Within PET-OMat-S (machine-learned potential), dhcp Co in P63/mmc (remark: without LO-TO splitting) is found to have a highest Γ-point phonon frequency of 258 cm⁻¹.
Within LAK, α-Ta is found to have a volume of 19.0 Å³/atom. Experiment gives it a volume of 18.01 Å³/atom (diffraction).
CoNi₃Si₈ in P4/mmm was studied in PBE, where its volume equals 13.2 Å³/atom.
MoO₂Br₂ in Cc was studied in rev-vdW-DF2, where its minimum first-shell distance around Mo equals 1.743 Å and its largest Mo–ligand distance in the first coordination shell equals 1.765 Å.
ordered AlP₀.₂₅As₀.₇₅ in P3m1 (lattice fixed to that of Ga₄PAs₃) was studied in PBEsol, where its computed smallest direct gap equals 1.639 eV.
rhombohedral BiFeO3 in R3c (+3.6% biaxial strain in the (0001) plane, other dimensions held) was studied in PBEsol (remark: doubtful), where its strain energy per atom equals 30.50 meV per atom.
FeB in Pnma (-1% (001) biaxial strain) was studied in PBEsol, where its volume equals 7.6 Å³/atom. In the lab, unstrained FeB (Pnma) shows a volume of 8.23 Å³/atom (300 K, diffraction).
Within PBEsol, rhombohedral Sb in R3̄m (-1% (0001) biaxial strain) (remark: doubtful) is found to have an electronic density of states near the Fermi level (within about 0.2 eV) of 0.097 states/eV per atom.